Calculated properties

Within PET-MAD-S 1.6+D3(BJ) (machine-learned potential), trigonal In₂Ga₂S₃Se [P3m1] (+1.5% biaxial strain in (0001), no Poisson relaxation) is found to have an energy relative to the unstrained cell of 4.043 meV/atom and a mean in-plane stress, positive in tension of 1.703 GPa.
Within DFT-PBEsol, tetragonal Cu₂ZnGeTe₄ [I4̄2m] (under 4 GPa pressure) is found to have a volume of 25.1 Å³/atom.
Cs4MnNi3F12 [R-3m] was studied in PBE+U, where its energy of formation equals -2.73 eV/atom.
Within DFT-PBE, stannite-type copper manganese tin sulfide is found to have a density of states within about 0.2 eV of the Fermi level of 0.138 states/eV per atom, a spin polarisation near the Fermi level of 20.05 % and a largest spin moment on one atom of 4.012 μB. In experiments on it, the ordered moment is 4.28 μB (single crystal, for Mn, 2 K, single-crystal neutron diffraction).
Within PET-OMat-S (machine-learned potential), NiPdSi [F-43m] (on the lattice of PtPdSi) is found to have a shear modulus (Hill average) of 23.30 GPa, a Young's modulus (Hill average) of 64.44 GPa, an elastic constant C11 of 110.8 GPa, an elastic constant C12 of 82.33 GPa, an elastic constant C44 of 32.43 GPa and a Poisson's ratio (Hill average) of 0.383.
trigonal Nb₆CN₂ [P3̄1m] (P3̄1m configuration, 33% heteroatomic pairs) was studied in MACE-MPA-0 (machine-learned potential), where its energy of formation equals -0.75 eV/atom.
monoclinic Cd₂Ti₂P₃Cl₃ [C2/m] (under 4.5 GPa pressure) was studied in PBEsol0, where its computed band gap equals 1.25 eV.
Within PBE+D3(BJ), monoclinic LiAgF₄ [P2₁/c] (remark: doubtful) is found to have a hole mass (harmonic mean over directions) of 4.853 m_e.
Within AM05, tetragonal BaFCl [P4/nmm] (-1.5% (100) biaxial strain) is found to have a volume of 23.0 Å³/atom. In experiments on unstrained BaFCl (P4/nmm), the volume is 23.56 Å³/atom (diffraction).
Si7C3 [R3m] was studied in MEAM (force field) (remark: doubtful: it relaxed to a cell whose proportions differ from the given one's by over 8%), where its lowest optical phonon at the zone centre (negative if imaginary) equals 114.9 cm⁻¹.
Within PET-MAD-S 1.6 (machine-learned potential), TaNbVN3 [P-6] is found to have a shear modulus (Hill average) of 158.0 GPa, a Young's modulus (Hill average) of 394.8 GPa, an elastic constant C11 of 463.0 GPa, an elastic constant C12 of 206.9 GPa, an elastic constant C13 of 110.5 GPa and an elastic constant C33 of 581.8 GPa.
Within DFT-PBE, hexagonal InScO₃ [P6₃/mmc] (using the InAlO₃ cell parameters) is found to have a lowest optical phonon at the zone centre (negative if imaginary) of 66.25 cm⁻¹, a mean electronic relative permittivity of 4.411, a long-wavelength refractive index (mean over directions) of 2.100 and a birefringence (extraordinary less ordinary index) of -0.015.
Within DFT-PBEsol, triclinic SnSiGeO₆ [P1] (+1.6% (010) biaxial strain) (remark: doubtful) is found to have a hole mass (harmonic mean over directions) of 4.243 m_e.
Within GW (G₀W₀@PBE), Ba2SnTiO6 [P4/mmm] (at 16 GPa) is found to have a computed band gap of 3.71 eV.
Within MACE-MPA-0 (machine-learned potential), cubic NaAg₃Li₄S₄ [P4̄3m] is found to have a shear modulus (Hill average) of 15.60 GPa, a Young's modulus (Hill average) of 41.88 GPa, an elastic constant C11 of 68.33 GPa, an elastic constant C12 of 32.35 GPa, an elastic constant C44 of 14.18 GPa and a Poisson's ratio (Hill average) of 0.343.
Within DFT-HSE06, cubic lanthanum zirconate (La₂Zr₂O₇) [Fd3̄m] (+1.5% uniaxial deformation along [001]) is found to have a computed band gap of 5.56 eV.